Band gap, by material and method

### beta-InSe (P63/mmc)
| source | value | notes |
|---|---|---|
| GW (G0W0 from PBE) | 1.10 eV | calculated |
| GW (G0W0 from r²SCAN) | 1.46 eV | calculated |
| PBE0 | 1.69 eV | calculated |
| lab | 1.34 eV | single crystal, 17 K, optical absorption edge |
| lab | 1.28 eV | - |
| lab | 1.34 eV | as the energy of the lowest free exciton, at 17 K, by optical absorption, on a single crystal |

### B6As (R-3m)
| source | value | notes |
|---|---|---|
| DFT (PBEsol) | 2.62 eV | calculated |
| DFT (r2SCAN) | 2.88 eV | calculated |
| GW (G0W0 from r²SCAN) | 3.57 eV | calculated |
| lab | 3.37 eV | 294 K, photoluminescence |

### alpha-BiB3O6
| source | value | notes |
|---|---|---|
| hybrid DFT (HSE06) | 5.29 eV | calculated |
| PBE0 | 5.99 eV | calculated |
| GW (G0W0 from PBE) | 5.78 eV | calculated |
| lab | 4.55 eV | single crystal |

### A15 V3Pb (Pm-3n)
| source | value | notes |
|---|---|---|
| DFT (PBEsol) | 0.00 eV | calculated |
| DFT (r2SCAN) | 0.00 eV | calculated |
| DFT (LDA) | 0.00 eV | calculated |
| lab | 0 eV | A15, a metal, no gap |